Calculated properties

At the PBEsol level, orthorhombic lead metastannate in Amm2 shows an average volume per atom of 13.7 Å³/atom. Measurements on PbSnO3 (Fd-3m) find a volume of 15.39 Å³/atom (diffraction). At the PET-OMat-S (machine-learned potential) level, rhombohedral NiPtAg<sub>4</sub>Li<sub>2</sub> in R-3m shows a c<sub>44</sub> of 20.14 GPa. According to PET-OMAD-S (machine-learned potential), trigonal ordered Sn<sub>0.2</sub>Si<sub>0.8</sub>C in P3m1 has a heat of formation of 0.04 eV atom⁻¹. According to PBE, rhombohedral ordered Cs<sub>2</sub>Hg<sub>0.5</sub>Cd<sub>0.5</sub>Te in R-3m (biaxial ε<sub>∥</sub> = -2%, (0001) plane) (remark: doubtful) has a hole effective mass (harmonic mean over directions) of 0.766 m_0.